| Compound | Space group | System | Functional | Result | measured |
|---|---|---|---|---|---|
| Ti5TaOs4 | No. 166 | double counting: fixed, bands: r2scan, kelvin: 600 | r2SCAN+DMFT at 600 K with a fixed double counting, paramagnetic | E_g (DMFT, paramagnetic) 0.0 eV; DMFT quasiparticle mass enhancement m*/m_b 1.05; Sommerfeld parameter γ per f.u. in dynamical mean-field theory (DMFT) 14.0 mJ/(mol K²); DMFT persistent local moment 0.06 μB; DMFT instantaneous local magnetic moment 1.561 μB | - |
| Fe2NiB | No. 62 | - | r2SCAN+DMFT at 600 K with a fixed double counting, paramagnetic | E_g (DMFT, paramagnetic) 0.0 eV; largest single-axis instantaneous local moment from dynamical mean-field theory 2.04 μB; max. long-lived local moment m_z (DMFT, PM phase) 1.06 μB | - |
| Ti3Pt | Pm-3n | (210) surface | r²SCAN | work function Φ 3.9 eV | - |
| Mn3Fe3Ga2 | Pmmm | - | r2SCAN+DMFT at 600 K with a fixed double counting | magnetic-ion contribution to the states at the poorer edge of the DMFT gap (0 if there is no gap or a wide band sets it) 0.00 %; mean long-time local moment on manganese in dynamical mean-field theory 2.67 μB | - |
| LiSrP | No. 194 | - | r²SCAN | net magnetic moment μ 0.0 μB/atom | - |
| YCuSn2 | No. 129 | - | r²SCAN | rigidity modulus 38 GPa; elastic modulus 96 GPa | - |
| Mn2Fe7 | No. 164 | (01-12)-oriented surface | r²SCAN | surface energy γ 2.0 J m⁻² | - |
| MnRu3Si8 | No. 12 | - | r²SCAN | E_f -0.5 eV atom⁻¹ | - |
| D03 Fe3Ga | - | - | GGA-PBEsol | E_f -0.1 eV atom⁻¹ | - |
| Y3GaN2 | No. 194 | - | the RPA on the bulk modulus (on r2SCAN's orbitals) | B_0 (RPA) 119.1 GPa | - |
| Sr3Ga(BO3)3 | No. 148 | - | the RPA on the volume (on r2SCAN's orbitals) | V_0 (RPA) 11.51 Å³/atom | - |
| YAP (YAlO3) | - | - | a learned potential, Reuss's bound at 300 K, on a structure that the potential relaxed and DFT didn't | Reuss bulk modulus at room temperature from a machine-learning interatomic potential 206.2 GPa | bulk modulus 192 GPa (isothermal equation of state from diffraction to 8.8 GPa) |
| Na6CeO5 | I4mm | - | r²SCAN | net magnetic moment μ 0.0 μB/atom | - |
| Mn2Pd3 | No. 139 | (110)-oriented surface | r²SCAN | surface energy γ 1.7 J m⁻² | - |
| Tl4SI2 | No. 55 | (111)-oriented surface | r2SCAN+rVV10 | surface energy γ 0.2 J m⁻² | - |
| Tl2SnSb2Se6 | No. 147 | - | r2SCAN+rVV10 | rigidity modulus 14 GPa; elastic modulus 37 GPa | - |